Calculated properties

We ran LAK on TaRuPt₄ [F-43m] (remark: doubtful: it includes the strain energy of another functional's geometry) and found that its formation energy is -0.1 eV per atom.

We ran AM05 on MnBPb [P2₁/m] (90-degree spiral spin configuration) and found that its electronic density of states near the Fermi level (within about 0.4 eV) is 0.816 states/eV per atom, its largest single-site spin moment (m_max) is 2.234 μ_B and its energy difference ΔE with respect to the FM-initialised solution is 71.93 meV per Mn atom.

We ran TPSS on LaTa2Ge2 [I4/mmm] (+1.5% biaxial strain in the (100) plane) and found that its electronic density of states near the Fermi level (within about 0.2 eV) is 0.343 states/eV per atom.

When Ti3Mo4 [I4/mmm] is calculated with EAM (force field), the elastic stiffness coefficient c44 is 100.5 GPa, the Poisson's ratio (Voigt–Reuss–Hill average) is 0.299, the polycrystalline longitudinal elastic wave velocity vl is 6.252 km s⁻¹, the vt (polycrystal) is 3.345 km s⁻¹ and the Debye temperature ΘD from the average sound velocity is 439.0 K.

We ran DFT (PBEsol) on Mn₂RuZnC [P4/mmm] (remark: not the ground state) and found that its elastic stiffness coefficient c33 is 527.5 GPa, its elastic stiffness coefficient c44 is 89.60 GPa, its largest single-site spin moment (m_max) is 1.918 μ_B, its magnetocrystalline anisotropy energy E_MCA (positive favors an easy axis) is 0.205 meV atom⁻¹, its magneto-crystalline anisotropy energy (MAE) per volume (positive values favour an easy axis) is 2.869 MJ/m³ and its mL (most magnetic element) is 0.084 μ_B.

We ran PET-OMat-S (machine-learned potential) on Ru₄IrNi [P3m1] and found that its formation energy is 0.0 eV per atom.

We ran HSE06 hybrid DFT on In₂Ga₂ZnCuO₈ [Pm] (+2% [010] uniaxial strain) and found that its net spin moment is 0.1 μB/atom.

When MgAs2O6 [P-421m] is calculated with HSE06 hybrid DFT, the computed minimum direct energy gap is 1.948 eV.

We ran HSE06 hybrid DFT on Sc₂TaC₂ [C2/c] (under biaxial strain of -1% in the (001) plane) and found that its electronic density of states near the Fermi level (within about 0.2 eV) is 0.258 states/eV per atom, its E(ε) − E(0) is 3.228 meV atom⁻¹ and its mean biaxial stress (tension positive) is -3.655 GPa.

When RhAg₆ [I4/mmm] is calculated with r2SCAN meta-GGA, the electronic density of states near the Fermi level (within about 0.2 eV) is 0.465 states/eV per atom, the spin polarization near the Fermi level is -39.52 % and the largest single-site spin moment (m_max) is 0.756 μ_B.

When CaScPb6 [P4/mmm] is calculated with TPSS (remark: doubtful), the electronic density of states near the Fermi level (within about 0.2 eV) is 0.623 states/eV per atom.

When C₂H₆O₆ [P2₁/c] is calculated with r2SCAN+D3(BJ), the formation energy is -1.1 eV per atom. As measured, C2H6O6 (P21/c) has a formation enthalpy of -1.056 eV/atom (298 K, combustion calorimetry).

When In₅Ga₂N₇ [R3m] is calculated with GFN1-xTB (tight binding), the lowest zone-centre optic mode frequency (negative when imaginary) is 33.91 1/cm.

When InBi [P-6m2] (-2% [0001] uniaxial strain) is calculated with rev-vdW-DF2, the average Fermi velocity is 9.368 10⁵ m/s.

When Cd₄Ga₆O₁₂S [I-43m] is calculated with HSE06 hybrid DFT, the computed minimum direct energy gap is 3.535 eV and the median ħω of optical transitions is 9.829 eV.

When TaMn₃Pd₁₂ [P4/mmm] is calculated with r2SCAN meta-GGA, the formation energy is -0.4 eV per atom.

When C₂Cl₄N₃P [Cmcm] is calculated with HSE06+D3(BJ), the volume is 20 A^3/atom.

When CdB₂O₄ [I4/m] is calculated with DFT (PBEsol), the electron effective mass is 0.58 m0.

We ran mBEEF on MoReSe₄ [P-6m2] and found that its electronic density of states near the Fermi level (within about 0.2 eV) is 0.530 states/eV per atom, its spin polarization near the Fermi level is 28.30 % and its largest single-site spin moment (m_max) is 0.544 μ_B.

We ran optB88-vdW on C₂₂H₁₀Cl₄N₂ [P-1] (at 3 GPa) (remark: doubtful) and found that its harmonic mean of the directional hole effective masses is 1.837 m0.

When Ta₆PdPt [Pm-3] (+0.8% [111] uniaxial strain) is calculated with DFT (PBEsol), the electronic density of states near the Fermi level (within about 0.2 eV) is 1.047 states/eV per atom, the E(ε) − E(0) is 0.662 meV atom⁻¹ and the axial stress under uniaxial loading (tensile positive) is 1.601 GPa.

We ran PET-OMat-S+D3(BJ) (machine-learned potential) on Cd₃Zn₃S₂Te₄ [Pm] and found that its bulk modulus B0 is 48 GPa.

When Y3Cd4Al2 [C2/m] is calculated with r2SCAN meta-GGA, the electronic density of states near the Fermi level (within about 0.2 eV) is 0.616 states/eV per atom.

We ran rev-vdW-DF2 on Mo2RhPt [Cmmm] and found that its volume is 15 A^3/atom.